DFT results

Compound & Symmetry & System & Theory & Remark & Result & experimental value \\
\hline
Al$_{45}$Ga$_{3}$N$_{48}$ doped with selenium & - & - & HSE (32% exact exchange) with Kumagai-Oba charge correction & - & (+1/−1) charge transition level (CTL) depth 0.331 eV; energy for optical ionization 1.25 eV & - \\
tetragonal niobium oxytrichloride & P$\bar{4}$2$_{1}$m & - & r2SCAN+rVV10 & - & volume 23 A^3/atom & volume = 23.43 Å³/atom (diffraction) \\
a hole in corundum Al2O3 at strains of 0% and −2% & - & - & HSE with exact exchange tuned to Koopmans' condition for each design & - & carrier self-trapping energy (E$_{st}$) 0.634 eV; migration barrier 0.118 eV; optical depth (E$_{opt}$) 2.45 eV; energy left behind after the hole's departure 0.000 eV & - \\
tetragonal barium hafnium cobalt phosphide (BaHfCo$_{4}$P$_{4}$) & P4/mmm & - & DFT-r2SCAN & the magnetic order is undecided & net spin moment 0.0 μ_B/atom & - \\
strained W (glide −1%, normal +1%) & - & - & PBE in a virtual crystal & - & modulus of elasticity in shear 158 GPa; tetragonal shear constant C′ 166 GPa; τ$_{P}$ 1.34 GPa & - \\
TiC/HfO$_{2}$(1.8 nm)/SiO$_{2}$(0.7 nm) MOS structure whose oxygen and contact planes respectively contain 3 N and 4 Al & - & - & VASP (PBE) & - & V$_{th}$ -0.0492 V; log₁₀ of the gate current density J$_{g}$ -2.40 A/cm²; channel charge density 12.0 10¹²/cm²; effective work function of the gate electrode (Φ$_{m}$,eff) 4.16 eV & - \\
K2CdZnP2 & P-6m2 & - & DFT-r2SCAN & - & E$_{form}$ -0.5 eV per atom & - \\
GaInAsSb on −1%-strained In$_{4}$As$_{3}$Sb (cation first) & - & - & VASP (LAK) & positive if it keeps its carrier in the second material & valence-band lineup -0.205 eV; ΔE$_{c}$ 0.0658 eV & - \\
hexagonal Y-Ni-Cd compound YNiCd & P$\bar{6}$2m & - & DFT-r2SCAN & - & net spin moment 0.0 μ_B/atom & - \\
trigonal thorium tin iodide (ThSnI$_{6}$) & P$\bar{3}$1c & indium dopant on a tin site (InSn) & r2SCAN+rVV10 & - & Huang-Rhys factor of the defect 32.3; emission linewidth at RT 0.37 eV & - \\
tetragonal vanadium rhenium silicide (VRe$_{2}$Si$_{2}$) & I4/mmm & hydrogen interstitial defect (H$_{i}$) & DFT-PBEsol & - & H–host binding energy for a single guest atom -0.53 eV; ΔV on adding one H atom 3.0 Å^3; total magnetic moment of the cell with one extra H atom relative to the pristine cell 0.00 μ_B & - \\
tetragonal Hf-Cr-Ga compound HfCr$_{2}$Ga$_{4}$ & I4/mmm & - & DFT-r2SCAN & - & net spin moment 0.0 μ_B/atom & - \\
orthorhombic Ba-Mg-Pt compound BaMgPt & Pnma & (001) slab & DFT-r2SCAN & - & work function φ 2.1 eV & - \\
LaBN2 & R-3m & - & r2SCAN+rVV10 & - & E$_{form}$ -1.5 eV per atom & - \\
wakefieldite (yttrium orthovanadate) & - & - & DFT-r2SCAN & - & calculated minimum direct band gap 3.34 eV & band gap = 3.8 eV (zircon, single crystal, optical absorption and reflectance) \\
Hg3CdTe4 & P-43m & - & DFT-PBE & - & net spin moment 0.0 μ_B/atom & - \\
hexagonal potassium zinc phosphide (KZnP) & P6$_{3}$/mmc & (0001) slab & r2SCAN+rVV10 & - & specific surface energy 0.6 J/m² & - \\
B4TeSe3 & Pm & - & HSE06+D3 & - & net spin moment 0.0 μ_B/atom & - \\
monoclinic barium bismuth oxide (Ba$_{2}$Bi$_{2}$O$_{5}$) & P2$_{1}$/c & - & DFT-HSE06 & - & calculated minimum direct band gap 2.96 eV & - \\
trigonal sodium dysprosium chloride (Na$_{3}$Dy$_{5}$Cl$_{18}$) & P3 & - & DFT-r2SCAN & 4f moments left out & net spin moment 0.0 μ_B/atom & - \\
tetragonal BeAl$_{2}$As$_{2}$I$_{2}$ & P$\bar{4}$2$_{1}$m & - & HSE06+D3 & - & calculated minimum direct band gap 2.69 eV; volumetric mass density 4.35 g/cm^3 & - \\
Gd2Ni2Pb & Cmmm & - & DFT-r2SCAN & - & maximum atomic magnetic moment μ$_{max}$ 7.09 μ_B; magnetic polarization J 0.00 T; absolute value of the spin polarization at E$_{F}$ 0.0 %; lowest energy among non-FM spin configurations, referenced to FM -5 meV per magnetic atom & - \\
tetragonal Ba$_{3}$ClF$_{5}$ & P4/mmm & - & DFT-r2SCAN & - & E$_{form}$ -3.9 eV per atom & - \\
Ba3Si4 & Immm & - & DFT-PBE & - & volume 29 A^3/atom & - \\